Calculated properties

[DFT-PBEsol] In₂PAs (space group P-4m2): ΔH_f = -0.20 eV/atom
[vdW-DF-C09] ScKO₂ (space group R-3m): computed min. direct gap = 4.108 eV
[GFN1-xTB (tight binding)] In₄P₃Sb (space group I-42m): wavenumber of the lowest-lying optical phonon at the Brillouin zone centre (negative if imaginary) = 26.35 1/cm
[RPBE] CdMg₂ (space group Cmcm): density of states within about 0.4 eV of the Fermi energy = 0.312 states/eV per atom
[PBE+D3] InLiO₂ (space group I4₁/amd), -1% biaxial strain in the (001) plane: average volume per atom = 11.1 Å³/atom
[DFT-PBE] NiHfGe (space group F-43m): wavenumber of the lowest-lying optical phonon at the Brillouin zone centre (negative if imaginary) = 189.9 1/cm
[PET-OMAD-S (machine-learned potential)] MgCaS₂ (space group P4/mmm): average volume per atom = 20.1 Å³/atom
[DFT-PBE] Y2InN3 (space group P-3m1): average volume per atom = 14.1 Å³/atom
[DFT-PBE] PdTe₂ (space group P-3m1): average volume per atom = 25.2 Å³/atom; vs measured: volume = 23.90 Å³/atom (113 K, diffraction)
[PBEsol+SOC] CdO (space group Fm-3m): computed band gap E_g = 0.00 eV; vs measured: optical gap = 2.5 eV
[DFT-PBEsol] LiI (space group Fm-3m), +2% uniaxial strain along [001], other dimensions held: wavenumber of the lowest-lying optical phonon at the Brillouin zone centre (negative if imaginary) = 121.6 1/cm
[DFT-PBEsol] Hf₂CN (space group P4/mmm): density of states within about 0.2 eV of the Fermi energy = 0.216 states/eV per atom, mean Fermi velocity ⟨v_F⟩ = 9.120 10⁵ m/s, G_Hill = 207.7 GPa, polycrystalline Young's modulus (Hill) = 497.8 GPa, elastic stiffness c11 = 542.9 GPa, elastic stiffness c12 = 174.2 GPa
[DFT-PBEsol] PdAg₃Mg₄Sb₄ (space group P-43m): bulk elastic modulus = 72 GPa
[DFT-r2SCAN] Ti₂HfCN₂ (space group P-3m1): wavenumber of the lowest-lying optical phonon at the Brillouin zone centre (negative if imaginary) = 126.4 1/cm
[modified Tersoff (force field)] hexagonal diamond Si (space group P63/mmc), +1.6% uniaxial strain along [11-20]: average volume per atom = 20.2 Å³/atom; vs measured: unstrained Si (Fd-3m): volume = 20.02 Å³/atom (diffraction)
[DFT-PBEsol] half-Heusler TiCoSb (space group F-43m): G_Hill = 81.80 GPa, polycrystalline Young's modulus (Hill) = 209.0 GPa, elastic stiffness c11 = 286.1 GPa, elastic stiffness c12 = 92.05 GPa, elastic stiffness c44 = 72.97 GPa; vs measured: Young's modulus = 196 GPa (half-Heusler, polycrystal, PEM)